PbGeF6 (R-3m, no. 166)
functional: r2SCAN+rVV10
theoretical bandgap: 6.13 eV

TlI-type TlBr
functional: HSE06
theoretical bandgap: 2.69 eV
lab value: TlBr (Pm-3m): band gap 2.68 eV

Cd4KP3 (P4/mmm, no. 123)
functional: HSE06
theoretical bandgap: 0.95 eV

ZnBe2Rh (Fm-3m, no. 225)
functional: r²SCAN
theoretical bandgap: 0.00 eV

BaZnV2O7 (P21/c)
functional: HSE06
theoretical bandgap: 4.71 eV

RbK2SeO3F (Cm, no. 8)
functional: r²SCAN
theoretical bandgap: 5.14 eV

Al2CaAs2 (R-3m, no. 166)
functional: HSE06
theoretical bandgap: 0.73 eV

In3AsSe2S (R3m, no. 160)
functional: HSE06 with spin-orbit coupling
theoretical bandgap: 0.94 eV

ThCaAs2 (R-3m, no. 166)
functional: HSE06 with spin-orbit coupling
theoretical bandgap: 0.56 eV

double perovskite InBa2SbO6
functional: GW (G0W0@r2SCAN)
theoretical bandgap: 3.09 eV

Ga7As5Se2I2 (Imm2, no. 44)
functional: HSE06
theoretical bandgap: 1.61 eV

BeCs4Sb2 (R-3m, no. 166)
functional: HSE06
theoretical bandgap: 1.73 eV